Simulation summary

* rock-salt CV: rev-vdW-DF2 calculated electronic band gap 0.0 eV [lab value: band gap 0 eV (NaCl type, a metal, no gap)]
* ZrPtGe (F-43m), at 4 GPa: PBE0 calculated electronic band gap 2.4 eV
* ordered Ga0.75Al0.25P0.75As0.25 (Cm): PBEsol calculated electronic band gap 1.3 eV
* Mg2ZrTiO6 (P4/mmm): HSE06 calculated electronic band gap 2.5 eV
* VO2 (P21/c), on the lattice of HfO2: PBE calculated electronic band gap 0.0 eV [lab value: unstrained VO2 (P21/c): optical gap 0.6 eV (threshold of d-d transitions, optical absorption)]
* defect chalcopyrite Al2HgTe4, at a pressure of 2 GPa: mBJ calculated electronic band gap 1.4 eV
* ordered In0.5Ga0.5AlO3 (R3), -1.6% strain applied along the [0001] axis: HSE06@PBE calculated electronic band gap 4.7 eV
* ordered W0.5Mo0.5Se2 (P-6m2): GW (G₀W₀@PBE) calculated electronic band gap 1.2 eV [lab value: W0.5Mo0.5Se2 (monolayer, P63/mmc): optical gap 1.57 eV (monolayer, 300 K, photoluminescence)]
* tetragonal PbTiO3 (P4mm): HSEsol calculated electronic band gap 2.8 eV
* Mg2SiO4 (P-3m1), started as P-3m1: HSE06@PBE calculated electronic band gap 6.7 eV [lab value: Mg2SiO4 (forsterite, Pnma): band gap 8.7 eV (300 K, normal-incidence specular reflectance)]
* greenockite (CdS): HSE06 calculated electronic band gap 2.3 eV [lab value: band gap 2.45 eV (wurtzite)]
* 2H-GaP, -1.6% strain applied along the [0001] axis: PBEsol+SOC calculated electronic band gap 1.2 eV [lab value: GaP (P63mc): band gap 2.19 eV (nanostructure, film, 10 K, photoluminescence excitation)]
* HfO2 (Pbcn), at a pressure of 6 GPa: PW91 calculated electronic band gap 4.8 eV [lab value: HfO2 (P21/c) at ambient pressure: band gap 5.9 eV]
* GeO6Si2 (C2): PBEsol calculated electronic band gap 4.3 eV
* CdO2Sn (P4mm), at a pressure of 3 GPa: HSE06@PBE calculated electronic band gap 0.8 eV
* ordered Ta0.2Nb0.8C (C2/m), +3% strain along the [010] axis, no transverse cell relaxation: PBEsol calculated electronic band gap 0.0 eV
* Br2Cl3F3 (Cm), +1.5% biaxial strain parallel to (001): HSE06@PBE calculated electronic band gap 3.1 eV
* C3TaVW (P3m1): LDA (VWN) calculated electronic band gap 0.0 eV
* Rb2TiCl4Br2 (Imm2): HSEsol calculated electronic band gap 2.7 eV
* C2FTi3 (P-4m2), sheared by +1.12% between the [100] and [001] axes: r2SCAN calculated electronic band gap 0.0 eV
* zinc-blende GaN (F-43m), +3% biaxial strain in the (110) plane: GW (G₀W₀@PBEsol) calculated electronic band gap 2.3 eV [lab value: unstrained GaN (zincblende, F-43m): band gap 3.23 eV (direct, modulated photoreflectance)]
* hexagonal Ge2Sb2Te5: HSE06@PBE (remark: doubtful: the k-points may have missed a band edge, or a crossing of bands) calculated electronic band gap 0.5 eV [lab value: optical gap 0.5 eV (hexagonal)]
* ordered Al0.5In0.5N (C2/m): PBEsol calculated electronic band gap 1.4 eV [lab value: Al0.5In0.5N (alloy, wurtzite, P63mc): optical gap 2.56 eV (film, sputtered on sapphire, degenerate n-type 10^20-10^21 cm-3, Burstein-Moss shifted)]
* ordered Ga0.5Al0.5N (P3m1), +1.2% strain applied along the [1-100] axis: HSE06@PBE calculated electronic band gap 3.8 eV
* LiAgTa2O6 (R3), -3% biaxial strain in the (0001) plane, other dimensions held: PBE calculated electronic band gap 2.3 eV
* ordered Sn1.5Si1.5N4 (R3): HSE06@PBE calculated electronic band gap 2.8 eV
* SnSi2O6 (C222), +1.6% biaxial strain in the (001) plane, other dimensions held: HSE06@PBE calculated electronic band gap 5.1 eV
* CuO (Cmcm), at a pressure of 1 GPa: PBE calculated electronic band gap 0.0 eV
* ordered NbSe1.5Te0.5 (P-6m2), P3m1 configuration, 15% heteroatomic pairs: PBE+D3(BJ) calculated electronic band gap 0.0 eV
* beta-Ge3N4 (P63/m), started as P63/m: r2SCAN calculated electronic band gap 2.6 eV
* TaRuP2 (Pmm2), on the lattice of TaNbP2: PBEsol calculated electronic band gap 0.0 eV
* 1T-NbTe2 (P-3m1), +3.38% shear strain between [1-100] and [0001]: LDA calculated electronic band gap 0.0 eV [lab value: unstrained NbTe2 (phase not stated): band gap 0 eV (metallic, no gap)]